First-principles data

crystal, space group, system, theory, remark, result, expt.
monoclinic HfZrO4, P21, "(100) slab, film thickness 10.1 Å", PW91, -, electron affinity χ 3.71 eV, -
2H-MoTe2, P63/mmc, "(0001) biaxial strain, ε_∥ = -2%", rev-vdW-DF2, -, lattice parameter a 3.463 angstrom; length of lattice vector c 14.21 angstrom, "unstrained MoTe2 (2H, P63/mmc): a = 3.517 Å"
trigonal Cd2Cl3Br, P3m1, "O_Br center, sublattice concentration 1/4", PBE+D3(BJ), -, net magnetic moment of the simulation cell (spin only) 1 Bohr magnetons; highest spin magnetic moment among all atomic sites 0.789 Bohr magnetons, -
Ge3H, -, "two-dimensional crystal, Br-terminated in place of the outermost H", DFT-LDA, -, electron affinity χ 5.35 eV, -
NbP, I41md, "(110) surface, 4.7 Å film", DFT (PBE), -, surface energy 1.99 J/m², -
monoclinic LaTaO4, C2/c, "(010) slab, film thickness 17.1 Å", PBE0@PBE, -, calculated bandgap energy 6.48 eV, -
rhombohedral AlIn3NSb3, R3m, "Se_N center, (0001) biaxial strain ε_∥ = +1.2% (ordered-cell indexing), 1 of 4 sublattice sites", MACE-MPA-0 (machine-learned potential), -, substitutional energy -1.41 eV, -
tetragonal Cu2NF, P-4m2, "v_N^0 center, 32-atom simulation cell", DFT-LDA, -, electronic density of states near the Fermi level (within about 0.4 eV) 0.352 states/eV per atom, -
monoclinic HfTi2VO8, Cm, -, B3LYP, -, net spin moment 0.08 μB per atom, -
orthorhombic HfZr2CN2, Imm2, "(010) slab, film thickness 6.9 Å", DFT (PBE), -, electronic density of states near the Fermi level (within about 0.2 eV) 0.248 states/eV per atom, -
NaSi2N3, Cmc21, "(110) surface, 4.8 Å film", HSE06@PBE, -, calculated bandgap energy 3.92 eV, -
monoclinic Sn2S3Se, Pm, "two-dimensional crystal, 2 layers thick", SCAN, doubtful, electron affinity χ 5.51 eV, -
BiSbSe3, R3m, -, r2SCAN+rVV10, doubtful: it includes the strain energy of another functional's geometry, ΔE_f -0.35 eV/atom, -
AlSb, -, "(110) slab, film thickness 4.4 Å", rVV10, -, VBM depth below vacuum 5.19 eV, "ionisation energy = 5.15 eV (single crystal, (110) face, photoelectric threshold)"
KLaC2O6, Pmn21, "(100) surface, 7.7 Å film", DFT (PBEsol), -, surface energy 0.75 J/m², -
CdTe, -, "(110) slab, film thickness 4.7 Å", MACE-MPA-0+D3(BJ) (machine-learned potential), -, surface energy 0.31 J/m², -
GaAlP2, -, "(11-20) slab, approximately 8 Å thick, {110} in cubic notation, with nitrogen replacing the outermost phosphorus", HSE06@PBE, -, electron affinity χ 4.55 eV, -
trigonal Cd8Se3STe4, P3m1, -, Stillinger-Weber (force field), -, single-crystal elastic constant C44 23.24 GPa; highest Gamma-point phonon wavenumber of the calculated cell 331.7 cm^-1; excess enthalpy over a mechanical mixture of P3m1 Cd2SeTe and P3m1 Cd2STe 0.094 meV/atom; Poisson's ratio (Voigt–Reuss–Hill average) 0.279; longitudinal wave speed c_L in a polycrystal 3.753 km s⁻¹; aggregate shear-wave velocity V_S 2.078 km s⁻¹, -
rhombohedral TaNbC2, R-3m, -, rev-vdW-DF2, -, electronic density of states near the Fermi level (within about 0.4 eV) 0.341 states/eV per atom, -
cubic BaSrTi2O6, Fm-3m, -, DFT (r2SCAN), -, VRH shear modulus G 120.6 GPa; E_VRH 297.2 GPa; Poisson's ratio (Voigt–Reuss–Hill average) 0.232; longitudinal wave speed c_L in a polycrystal 7.854 km s⁻¹; aggregate shear-wave velocity V_S 4.639 km s⁻¹; θ_D from elastic constants 662.1 K, -
HfO2, P42/nmc, "(101) surface, 11.9 Å film", DFT (PBEsol), -, electron affinity χ 2.68 eV, HfO2 (phase not stated): electron affinity = 2.7 eV
SnSi2Ge3, P3m1, "P substituting for Ge (next to 1 Ge and 3 Sn), 1 in 12", AM05, doubtful, electronic density of states near the Fermi level (within about 0.4 eV) 0.170 states/eV per atom, -
TiSn2Se6, R-3, "sheet, 1 layer", PBE+D3(BJ), -, cleavage energy E_cl 0.41 J/m², -
cubic HfPdAl, F-43m, "(110) slab, film thickness 4.3 Å", DFT (PBEsol), -, electronic density of states near the Fermi level (within about 0.2 eV) 1.222 states/eV per atom, -
rhombohedral CdHgSSe, R3m, "(11-20) slab, film thickness 6.4 Å", HSE03, -, electron affinity χ 4.25 eV, -
monoclinic Co2Ag2Si3Ge, Pm, -, PET-OMat-S (machine-learned potential), -, bulk modulus B_0 110 GPa, -
tetragonal MgHg2, I4/mmm, "(101) slab, film thickness 10.5 Å", PBE+D3(BJ), doubtful: it includes the strain energy of another functional's geometry, surface energy 0.84 J/m², -
tetragonal Bi2O2Se, I4/mmm, -, SevenNet-l3i5 (machine-learned potential), -, ΔE_f -0.98 eV/atom, "formation enthalpy = -0.907 eV per atom (give or take 0.035, at 298 K, from decomposition pressures)"
orthorhombic InAlP2, Pmc21, "(010) slab, film thickness 6.9 Å", DFT (PBEsol), -, surface energy 0.66 J/m², -
monoclinic GeSi5N8, Pm, "C_N center (site 7 of 8), sublattice concentration 1/16", DFT (PBEsol), -, calculated maximum gap around the Fermi energy 2.892 eV; calculated energy gap between occupied and unoccupied states 0.496 eV, -
rhombohedral BiSbSTe2, R3m, "two-dimensional crystal, 2 layers thick", optB86b-vdW, doubtful, VBM depth below vacuum 4.65 eV, -
orthorhombic PtNiGe2, Pmn21, "(100) slab, film thickness 5.4 Å", WC, -, electronic density of states near the Fermi level (within about 0.2 eV) 0.537 states/eV per atom, -